Relaxed structures from a DFT study of BAs (F-43m) with Si on 3.12% of the B sites (1.1×10²¹ cm⁻³); periodic array of neutral dopants, at the undoped r2SCAN lattice

They can include metastable forms, forms that only their symmetry keeps from distorting, and reference structures, such as a clean host or a free molecule. Many lattices were held, and may come from another functional.

A doped cell (32 As, 31 B and 1 Si atoms), relaxed in r2SCAN on the undoped crystal's lattice:
64
Lattice="9.5689 0 0 0 9.5689 0 0 0 9.5689" pbc="T T T"
B 7.144 2.424 0.006
B 2.427 7.141 0.006
As 5.976 1.194 1.195
As 3.606 3.603 1.196
As 8.374 3.592 1.195
As 1.198 5.972 1.195
As 5.966 5.962 1.197
As 3.596 8.37 1.195
As 1.313 1.31 1.311
As 8.259 8.255 1.31
B 7.145 0.005 2.424
B 4.787 2.392 2.393
B 9.563 2.424 2.424
B 2.396 4.784 2.393
B 7.176 4.78 2.393
B 0.009 7.141 2.424
B 4.784 7.173 2.393
B 2.427 9.559 2.425
As 3.606 1.196 3.603
As 8.374 1.195 3.593
As 1.199 3.603 3.603
As 5.981 3.586 3.587
As 3.589 5.979 3.587
As 8.372 5.962 3.603
As 1.198 8.37 3.593
As 5.965 8.369 3.603
B 2.395 2.392 4.785
B 7.176 2.392 4.782
B 0.001 4.782 4.783
B 4.785 4.783 4.783
B 2.395 7.173 4.782
B 7.176 7.173 4.785
B 0.001 9.567 4.783
B 4.786 9.567 4.783
As 1.198 1.194 5.973
As 5.965 1.196 5.963
As 3.589 3.587 5.979
As 8.372 3.603 5.963
As 1.199 5.962 5.963
As 5.982 5.979 5.979
As 3.606 8.369 5.963
As 8.374 8.37 5.973
B 2.427 0.005 7.142
B 0.009 2.424 7.142
B 9.562 7.141 7.141
B 7.144 9.559 7.142
B 4.784 2.392 7.174
B 2.395 4.781 7.174
B 7.176 4.784 7.173
B 4.787 7.173 7.174
As 8.258 1.31 8.256
As 1.314 8.255 8.255
As 3.596 1.195 8.371
As 1.198 3.592 8.371
As 5.966 3.603 8.37
As 3.606 5.962 8.37
As 8.374 5.973 8.371
As 5.976 8.37 8.371
B 2.427 2.424 9.56
B 0.001 4.783 9.568
B 4.786 4.782 9.568
B 7.144 7.141 9.56
Si 0.002 9.567 9.567
B 4.786 9.567 9.568
